La1 Nb1 O6 Ti1 (No. 5), N substituting for O (site 2 of 6), on 1 of 24 sublattice sites by HSE06 → lattice constant a 11.22 Å, lattice parameter b 8.817 Å, lattice parameter c 5.261 Å, mean distance between the dopant and its 2 nearest neighbours 2.030 Å, per-atom volume change ΔV/V0 0.341 %
Ba2MgMoO6 (Fm-3m) by HSE06 → lattice constant a 8.075 Å, ρ 6.192 g/cm3, ⟨dNN⟩ 2.124 Å, mean Ba–neighbor distance (12 nearest neighbors) 2.857 Å; vs observed: a = 8.084 Å